DFT results

- WMoSi4 [P2], -0.8% biaxial strain in the (010) plane: PBEsol cell volume per atom 13.1 Å³/atom
- KMnP [P4/nmm, #129], -3% biaxial strain in the (001) plane: PBE (remark: not the ground state) cell volume per atom 24.7 Å³/atom; vs experiment: unstrained KMnP (P4/nmm): volume 22.77 Å³/atom (diffraction)
- NaV4Fe3O12 [R-3, #148]: PBE+U cell volume per atom 10.4 Å³/atom
- CuI [P4/nmm], -1% uniaxial strain along [110]: PBE+D3(BJ) cell volume per atom 25.4 Å³/atom; vs experiment: unstrained CuI (F-43m): volume 29.08 Å³/atom (diffraction)
- CdHgSe2 [P-4m2, #115], -1.5% biaxial strain in the (001) plane: PET-OMat-S (machine-learned potential) cell volume per atom 30.1 Å³/atom
- VPO5 [C2/c]: PET-OMat-S+D3(BJ) (machine-learned potential) cell volume per atom 11.4 Å³/atom; vs experiment: VPO5 (Pnma): volume 11.87 Å³/atom (diffraction)
- Si2GeSn [P-4m2, #115], -2.4% biaxial strain in the (001) plane: LDA cell volume per atom 22.9 Å³/atom
- HfZrNi2Sn2 [R3m], +1% uniaxial strain along [0001]: PET-MAD-S 1.6+D3(BJ) (machine-learned potential) cell volume per atom 18.6 Å³/atom
- anatase HfO2 [I41/amd]: SevenNet-0+D3(BJ) (machine-learned potential) cell volume per atom 14.0 Å³/atom; vs experiment: HfO2 (P21/c): volume 11.53 Å³/atom (diffraction)
- BaNi2Ge2 [I4/mmm, #139]: PBE cell volume per atom 20.8 Å³/atom
- rock-salt VC [Fm-3m], at 15 GPa: LDA cell volume per atom 8.2 Å³/atom; vs experiment: VC (Fm-3m) at ambient pressure: volume 9.14 Å³/atom (diffraction)
- HfTaV4N6 [P3m1, #156], -2.4% biaxial strain in the (10-10) plane: LDA cell volume per atom 8.9 Å³/atom
- Sr3Sn2O7 [Cmcm]: MACE-MPA-0 (machine-learned potential) cell volume per atom 14.7 Å³/atom; vs experiment: volume 14.12 Å³/atom (diffraction)
- zinc-blende CdTe [F-43m]: MACE-MPA-0 (machine-learned potential) cell volume per atom 36.8 Å³/atom; vs experiment: volume 34.01 Å³/atom (diffraction)
- Na2YAuCl6 [Fm-3m, #225]: revPBE cell volume per atom 30.5 Å³/atom
- rutile niobium(IV) oxide: PBEsol cell volume per atom 11.7 Å³/atom; vs experiment: NbO2 (I41/a): volume 11.72 Å³/atom (diffraction)
- CrPbSTe [R3m, #160]: PBE (remark: not the ground state) cell volume per atom 24.6 Å³/atom
- Ba3TaTi2O9 [P4/mmm]: PBE cell volume per atom 13.6 Å³/atom
- Sb2STe2 [R3m, #160], +1% biaxial strain in the (0001) plane: LDA cell volume per atom 28.3 Å³/atom
- Mo2SSeTe2 [P3m1, #156]: LDA cell volume per atom 20.7 Å³/atom
- SnWO5 [Pmm2, #25], at 8 GPa: PBEsol cell volume per atom 13.4 Å³/atom
- Ga2Al2PSb3 [R3m]: PBE cell volume per atom 28.0 Å³/atom
- Co3Pd [C2/m, #12], +0.75% biaxial strain in the (001) plane: PBEsol cell volume per atom 11.7 Å³/atom
- kesterite Ag2ZnSiSe4: optB88-vdW cell volume per atom 25.1 Å³/atom
- PrNi5Sn [P63/mmc]: PBE cell volume per atom 14.8 Å³/atom
- SrTi2ZrO6 [P4/mmm]: PBEsol cell volume per atom 11.4 Å³/atom
- Ga3AlP4 [Amm2], -1.5% biaxial strain in the (001) plane: PBEsol cell volume per atom 19.9 Å³/atom
- elemental antimony [P6/mmm, #191]: PET-OMAD-S (machine-learned potential) cell volume per atom 28.1 Å³/atom; vs experiment: Sb (R-3m): volume 30.14 Å³/atom (diffraction)
- HInO2 [Pmn21]: PET-OMat-S (machine-learned potential) cell volume per atom 10.4 Å³/atom; vs experiment: volume 9.80 Å³/atom (diffraction)
- ZrSi3C2Ge2 [R3m, #160], at 16 GPa: PET-OMat-S (machine-learned potential) cell volume per atom 13.7 Å³/atom
- In3PBi2 [P3m1, #156]: r2SCAN cell volume per atom 34.0 Å³/atom
- delafossite copper aluminum dioxide [R-3m, #166]: PBEsol cell volume per atom 10.0 Å³/atom; vs experiment: volume 10.04 Å³/atom (diffraction)